BiCdO2Cl (P21/m): theory against experiment

### Volume
| source | value | notes |
|---|---|---|
| expt. | 18.65 Å³/atom | 293 K, diffraction |
| HSE06 hybrid DFT | 19.57 Å³/atom | calculated |
| DFT-LDA | 17.84 Å³/atom | calculated |
| PBE+D3(BJ) | 19.11 Å³/atom | calculated |
| vdW-DF-cx | 18.68 Å³/atom | calculated |
| r2SCAN meta-GGA | 19.02 Å³/atom | calculated |
| optB86b-vdW | 18.99 Å³/atom | calculated |
| PBE0 | 19.46 Å³/atom | calculated |
| r²SCAN+D3 | 18.6 Å³/atom | calculated |
| HSEsol | 18.43 Å³/atom | calculated |
| DFT (PBE) | 20.85 Å³/atom | calculated |
| r²SCAN+rVV10 | 18.53 Å³/atom | calculated |
| LAK | 19.88 Å³/atom | calculated |
| r²SCAN0 | 18.69 Å³/atom | calculated |
| r²SCAN+D4 | 18.68 Å³/atom | calculated |